## CdHgMgO4Zn (Cm, monoclinic)
PET-OMat-S (machine-learned potential) results
volume: 14.8 Å³/atom

## cesium rubidium yttrium selenide CsRbY2Se4 (P-6m2, hexagonal)
PET-OMAD-S (machine-learned potential) results
volume: 30.3 Å³/atom

## Sr-Mg-Cd-Al compound Sr2MgCdAl8 (Immm, orthorhombic)
SevenNet-l3i5 (machine-learned potential) results
volume: 22.7 Å³/atom

## Ba2La4O7S (R3m, rhombohedral), (0001)-plane biaxial strain: +3%
r2SCAN results
volume: 22.5 Å³/atom

## half-Heusler GeHfPt
SCAN results
volume: 18.7 Å³/atom

## CaClNSr (P-3m1, trigonal)
PBEsol results
volume: 20.4 Å³/atom

## V-Rh compound VRh (P2/m, monoclinic)
vdW-DF3-opt2 results
volume: 13.4 Å³/atom
measured: VRh (P4/mmm): volume = 13.58 Å³/atom (diffraction)

## Cu2HgBr2ClI (P1)
r2SCAN results
volume: 28.4 Å³/atom

## Pt-Li compound Pt3Li2 (P-3m1, trigonal)
HSE06 results
volume: 14.0 Å³/atom

## KCaAt3 (P63/mmc)
r2SCAN results
volume: 49.3 Å³/atom

## titanium ruthenium telluride TiRuTe (F-43m, cubic)
PET-MAD-S 1.6 (machine-learned potential) results
volume: 19.0 Å³/atom

## AsFrNa2S4 (I-42m, tetragonal), (100)-plane biaxial strain: +0.75%
SCAN results
volume: 29.1 Å³/atom